Computed values

DFT-LDA run on SnGe [Cm], neutral Ge-on-Sn antisite (next to 3 Ge and 1 Sn), 36-atom cell finished: density of states within about 0.4 eV of the Fermi level = 0.082 states/eV per atom
HSE run on PtAg2 [P-3m1], (10-11) surface, 9.2 Å film finished: calculated band gap = 0.00 eV
HSE run on zirconium titanate (ZrTiO₄) [C2/m] finished: calculated smallest direct gap = 4.486 eV; vs lab value: ZrTiO4 (alloy, Pbcn): band gap 3.65 eV (diffuse reflectance at room temperature)
HSE12 run on Fe1 Mo1 V2 [P4/mmm] (remark: doubtful: the average over energy may be far from the value at the Fermi level itself, and can even change the other way) finished: density of states within about 0.4 eV of the Fermi level = 0.286 states/eV per atom